DFT results

V₂CoB₃ (Cmcm, #63) by DFT (r2SCAN) => K_0 274 GPa
FeNbO₄ (iron(III) niobate) (C2/m, #12) by derived from displacements and Berry phases for the dielectric response (r2SCAN+U) => lowest polar transverse optical phonon frequency ω_TO 159 cm-1
NiP₂ (nickel diphosphide) (Pnnm, #58) by anisotropic Eliashberg theory in r2SCAN => Tc within anisotropic Migdal-Eliashberg theory at the r2SCAN level 0.0 K
PbBi2S4 (Pnma) by hybrid DFT (HSE06) => V/N 26.2 Å^3/atom; vs experimental value: volume = 25.19 Å³/atom (diffraction)
TiVC₂ (I4₁/amd, #141), (001) face by DFT (PBEsol) => workfunction 4.17 eV
Ta2O3F3 (I213), start: r²SCAN by G0W0 from r2SCAN => Fermi-level renormalisation factor Z from single-shot GW on r²SCAN 0.56, G0W0 band narrowing at the Fermi level (r2SCAN starting point) 4 %, occupied band width W_occ (G0W0 starting from r²SCAN) 0.40 eV
CaAl2Ge2As4 (P-3m1) by hybrid DFT (HSE06) => computed band gap 0.48 eV
Li₂HfAs₂ (P-3m1, #164) by HSEsol => V/N 17.9 Å^3/atom
Ti₄Al₂CO (P-3m1, #164) by DFT (r2SCAN) => London magnetic penetration depth of the defect-free crystal 82 nm, r2SCAN superconducting coherence length in the clean limit, including any spin-orbit correction 1551 nm, r2SCAN λ⟨ω²⟩ with spin-orbit correction where applied 414 meV², logarithmic average phonon frequency ω_log in r2SCAN, including any spin-orbit correction 27.6 meV
In₄C₆Te₅ (R3m, #160), (0001) face by r2SCAN+rVV10 => E_surf 0.14 J m⁻²
BeSe (beryllium selenide) (P6₃mc, #186) by r2SCAN+rVV10 => κ_L along the highest-κ direction at 300 K (r2SCAN, BTE) 84.12 W/(m·K)
Mo₂TcSi (P4₂/mmc, #131) by DFT (r2SCAN) => modulus of rigidity (G) 127 GPa, Young's modulus E 329 GPa
YGeAsO₆ (P-31c, #163) by DFT (r2SCAN) => V/N 11.3 Å^3/atom
AcVO₄ (I4₁/a, #88) by DFT (r2SCAN) => calculated density 6.55 g cm⁻³, E_compound − E_competing phases 27 meV/atom, cohesive energy of the solid 6.53 eV atom⁻¹
InH₃ (indium trihydride) (R-3c, #167) by DFT (r2SCAN) => V/N 12.0 Å^3/atom
CaTiSiF₂ (P3m1, #156) by DFT (r2SCAN) => electronic dielectric constant 14.76, frequency of the softest optical mode at the Brillouin-zone center 123 cm-1, top of the phonon spectrum at Γ with the LO–TO correction applied 452 cm-1, lowest polar transverse optical phonon frequency ω_TO 123 cm-1, Δn(0) 4.28